Computed values

Formula  Symmetry  Case  Functional  Remark  Result  expt.
ordered Hf$_{0.75}$Ti$_{0.25}$W$_{2}$  #160  -  DFT-PBE  -  unit-cell edge length a 5.362 Å; cell length c 26.28 Å; D$_{calc}$ 15.64 g cm⁻³; avg. NN distance r$_{NN}$ 2.827 Å; distance from tungsten to the closest atom in its first coordination shell 2.670 Å; longest W bond length in the first coordination shell 2.692 Å  -
MnP-type PdSi  -  +0.8% biaxial strain in the (010) plane  DFT-PBEsol  -  calculated band gap 0.00 eV  unstrained PdSi (B31, Pnma): band gap = 0 eV (a metal, no gap)
ordered Ge$_{1.5}$Si$_{1.5}$N$_{4}$  #146  +2% biaxial strain in the (10-10) plane  HSE06@PBE  -  calculated band gap 4.11 eV  -
Cs$_{4}$SnS$_{4}$  #215  -  DFT-PBEsol  -  static dielectric constant 8.9  -
CdZnSeTe  P3m1  -  DFT-PBEsol  -  enthalpy of formation -0.43 eV/atom  -
Cd4SSeTe2  Pm  -  r²SCAN+rVV10  -  D$_{calc}$ 6.849 g cm⁻³; avg. NN distance r$_{NN}$ 2.797 Å; unit-cell edge length a 5.890 Å; unit-cell parameter b 4.062 Å; cell length c 8.268 Å; angle between the a and c axes of the conventional cell 90.03 °  -
h-MgO  P63/mmc  -  DFT-PBEsol  -  D$_{calc}$ 3.015 g cm⁻³; avg. NN distance r$_{NN}$ 2.018 Å; unit-cell edge length a 3.495 Å; cell length c 4.197 Å; min. NN distance for Mg 2.018 Å  MgO (periclase, cubic, Fm-3m): density = 3.6 g/cm³
ZrNbSe$_{2}$Te$_{2}$  -  two-dimensional crystal  DFT-PBE  doubtful  vacuum work function 4.54 eV  -
sphalerite ZnTe  -  -  HSE06@PBE  -  calculated band gap 2.20 eV  band gap = 2.3 eV (bulk)
Zr2TiPdSi4  Pm  +1.2% biaxial strain in the (010) plane  DFT-PBEsol  -  volume 16.3 Å³/atom  -
Y$_{2}$Sc$_{3}$N$_{5}$  #12  +3% uniaxial strain along [100]  PET-OMAD-S (machine-learned potential)  -  E(ε) − E(0) 11.10 meV atom⁻¹; applied uniaxial stress (σ > 0 for tension) 9.564 GPa  -
TiSnTe4  P3m1  at 1.5 GPa  PBE+D3(BJ)  -  density of states N(E) averaged over approximately E$_{F}$ ± 0.2 eV 0.576 states/eV per atom  -
ordered Mg$_{0.5}$Zn$_{0.5}$O  #156  -  r²SCAN+rVV10  -  volume 11.7 Å³/atom  -
IrPt2NiSi4  Pm  -  DFT-PBEsol  -  enthalpy of formation -0.72 eV/atom  -
InGa5As6  P3m1  -2% uniaxial strain along [0001]  DFT (r2SCAN)  -  E(ε) − E(0) 4.498 meV atom⁻¹; applied uniaxial stress (σ > 0 for tension) -3.060 GPa  -
Hg$_{5}$MnSe$_{2}$Te$_{4}$  #8  -  revTPSS  -  calculated band gap 0.00 eV  -
hexagonal GeSb$_{4}$Te$_{7}$  #164  -2.4% biaxial strain in the (0001) plane  HSE03  -  calculated band gap 0.32 eV  GeSb4Te7 (amorphous): optical gap = 0.5 eV (film, optical transmission)
ordered Hf$_{0.5}$Ti$_{0.5}$NbC$_{2}$  #12  -1.5% biaxial strain in the (100) plane, other dimensions held  DFT-PBEsol  -  density of states N(E) averaged over approximately E$_{F}$ ± 0.2 eV 0.313 states/eV per atom; E(ε) − E(0) 11.47 meV atom⁻¹; average in-plane stress (tensile positive) -11.16 GPa  -
La$_{2}$PdTi$_{3}$O$_{10}$  #119  -  SevenNet-0 (machine-learned potential)  -  wavenumber of the lowest-lying optical phonon at the Brillouin zone centre (negative if imaginary) 47.06 cm^-1  -
MnTe  #194  at 3 GPa  DFT (LDA)  doubtful  density of states N(E) averaged over approximately E$_{F}$ ± 0.2 eV 0.392 states/eV per atom  -
ordered Mg$_{0.25}$Cd$_{0.125}$Zn$_{0.625}$Se  #160  -2% biaxial strain in the (0001) plane  DFT-PBE  -  unit-cell edge length a 4.054 Å; cell length c 82.59 Å; D$_{calc}$ 4.745 g cm⁻³; avg. NN distance r$_{NN}$ 2.498 Å; distance from cadmium to the closest atom in its first coordination shell 2.611 Å; longest Cd bond length in the first coordination shell 2.656 Å  -
cubic perovskite YAlO3  Pm-3m  -  SevenNet-0+D3(BJ) (machine-learned potential)  -  volume 10.1 Å³/atom  YAlO3 (P63/mmc): volume = 12.34 Å³/atom (diffraction)
RuAsP  #31  -  DFT (r2SCAN)  -  bulk modulus B$_{0}$ 180 GPa  -
Sr$_{2}$ZrSnO$_{6}$  #127  -  DFT-PBE  -  CBM effective mass 0.37 mₑ  -